With r²SCAN0, we obtain for the potassium lanthanum bismuth sulfide K2LaBiS4 (space group P2/m) a theoretical E_gap of 3.60 eV.
With HSE06, we obtain for the lanthanum yttrium oxide LaYO4 (space group P1) a theoretical E_gap of 4.35 eV.
Calculations on ordered Sc0.5Al0.5N (space group R-3m) (-2.4% uniaxial strain along [11-20], other dimensions held) with r²SCANh yield a theoretical E_gap of 1.77 eV.
With HSE06+D3(BJ), we obtain for ZnN2F2 (space group C2/m) a theoretical E_gap of 7.27 eV.
Calculations on MgScCu (space group I4mm) with PBEsol yield a theoretical E_gap of 0.00 eV.
Calculations on the Ag-Cu-Ni compound Ag8CuNi (space group Cmmm) with HSE06 yield a theoretical E_gap of 0.00 eV.
With r2SCAN, we obtain for the Ca-Zn-Ga compound CaZnGa3 (space group I-4m2) a theoretical E_gap of 0.00 eV.
With sX-LDA, we obtain for the Hg-Cu compound HgCu (space group P-6m2) a theoretical E_gap of 0.00 eV.
With HSE06, we obtain for fergusonite LaNbO4 (-2.4% biaxial strain in the (001) plane) a theoretical E_gap of 5.18 eV. In the lab, LaNbO4 (C2/c) shows an optical gap of 4.35 eV (from a fit that allows for excitons, at an unstated temperature, by diffuse reflectance, on a powder).
With mTASK, we obtain for Pb3In2O5Se (space group P4/mmm) a theoretical E_gap of 1.11 eV.
With MVS, we obtain for MgCdSTe (space group Pmm2) a theoretical E_gap of 2.15 eV.
With HSEsol, we obtain for Y2SiS (space group P4/mmm) a theoretical E_gap of 0.00 eV.
Calculations on chalcopyrite AgAlSe2 (+2% uniaxial strain along [001]) with WC yield a theoretical E_gap of 1.05 eV. Measurements on unstrained AgAlSe2 (I-42d) find a band gap of 2.55 eV.
Calculations on Ge7C3 (space group Imm2) with r2SCAN yield a theoretical E_gap of 0.00 eV.
Calculations on CsRb2AuF4 (space group Imm2) with PBEsol yield a theoretical E_gap of 1.08 eV.
Calculations on CdHg6Te7 (space group R3m) with HISS yield a theoretical E_gap of 0.40 eV.
With r2SCAN, we obtain for HgBe3S3Se (space group R3m) (-1% uniaxial strain along [11-20]) a theoretical E_gap of 1.55 eV.
With PBEsol, we obtain for the sodium silver lithium antimonide NaAgLiSb (space group P6_3mc) (-0.5% biaxial strain in the (0001) plane) a theoretical E_gap of 0.00 eV.
With HSE06, we obtain for ordered MgIn1.5Ga0.5O4 (space group R-3m) (-3.6% biaxial strain in the (11-20) plane, other dimensions held) a theoretical E_gap of 4.06 eV.
With r²SCANh, we obtain for KYIn2I3Cl3 (space group P1) a theoretical E_gap of 3.78 eV.
Calculations on the Ta-W-Cu compound TaWCu2 (space group Pm) with HSE06 yield a theoretical E_gap of 0.00 eV.
With B1WC, we obtain for ordered Hg0.25Zn0.75S0.5Te0.5 (space group R3m) a theoretical E_gap of 0.15 eV.
Calculations on the Ta-Ru-Al compound Ta2Ru3Al (space group P4/mmm) with HSE12s+SOC yield a theoretical E_gap of 0.00 eV.
With HSE06, we obtain for Nb4CN3 (space group Pm) a theoretical E_gap of 0.00 eV.